Simulation summary

When ScPt2Zn (I4/mmm) (uniaxial strain ∥ [100]: -0.75%) is calculated with LDA, the volume is 14.9 Å³ per atom.
We ran LDA on hexagonal WO3 (P6/mmm) and found that its volume is 14.7 Å³ per atom. Experimentally, it has a volume of 14.99 Å³/atom (diffraction).
We ran PET-OMAD-S+D3(BJ) (machine-learned potential) on W3MoS3Se5 (P3m1) (-2% biaxial strain parallel to (0001)) and found that its volume is 17.4 Å³ per atom.
When TiNb5N3 (Cm) is calculated with PBEsol, the volume is 13.0 Å³ per atom.
When Zn5SeTe4 (R3m) is calculated with r2SCAN, the volume is 27.4 Å³ per atom.
We ran HSE06+D3(BJ) on CF5NS2 (P-1) (at 2 GPa) and found that its volume is 13.4 Å³ per atom. When CF5NS2 (P-1) at ambient pressure is measured, the volume is 15.72 Å³/atom (diffraction).
When Cu5Si (R32) is calculated with HSE06, the volume is 11.9 Å³ per atom.
When In2GaP2As (C2) is calculated with PBEsol, the volume is 24.3 Å³ per atom.
We ran LDA on C2BiO3 (C2/m) (-2.4% biaxial strain parallel to (100)) (remark: doubtful: it relaxed to a cell whose proportions differ from the given one's by over 8%) and found that its volume is 12.8 Å³ per atom.
We ran r2SCAN+rVV10 on MgYRh4 (F-43m) and found that its volume is 16.6 Å³ per atom.
When Sc2AlTl (Fm-3m) is calculated with HSE06, the volume is 21.3 Å³ per atom.
When CdPbSSe (R3m) is calculated with PBEsol, the volume is 30.7 Å³ per atom.
We ran r2SCAN on InNbO4 (I4_1md) and found that its volume is 12.4 Å³ per atom. In the lab, InNbO4 (P2/c) shows a volume of 11.96 Å³/atom (diffraction).
When ScTiRe4 (F-43m) is calculated with PBEsol, the volume is 16.4 Å³ per atom.
When MgHfIrAl (F-43m) is calculated with r2SCAN, the volume is 16.2 Å³ per atom.
When Sc3CoIrSn (I4/mmm) is calculated with PBEsol, the volume is 17.8 Å³ per atom.
When Ag3SbO4 (P-43n) is calculated with PBEsol, the volume is 14.9 Å³ per atom.
We ran optB88-vdW on Sc2NiZn (Fm-3m) and found that its volume is 16.7 Å³ per atom.
We ran vdW-DF on CuHg2InTe4 (Cm) (+3.6% biaxial strain parallel to (010)) and found that its volume is 38.0 Å³ per atom.
We ran MACE-MPA-0 (machine-learned potential) on SnSe2 (Pbcn) and found that its volume is 27.1 Å³ per atom. In the lab, SnSe2 (P-3m1) shows a volume of 25.74 Å³/atom (diffraction).
When Tl2Ag2SeTe (P-6m2) is calculated with LDA, the volume is 25.1 Å³ per atom.
We ran HSE12s on BaLaN (P4/nmm) and found that its volume is 33.1 Å³ per atom.
When BaAg2Sn2 (I4/mmm) (+0.75% biaxial strain parallel to (100)) is calculated with r2SCAN, the volume is 27.3 Å³ per atom. Experimentally, unstrained BaAg2Sn2 (I4/mmm) has a volume of 26.26 Å³/atom (diffraction).
We ran HSE06 on Mg3MoN4 (Pmn21) and found that its volume is 12.7 Å³ per atom.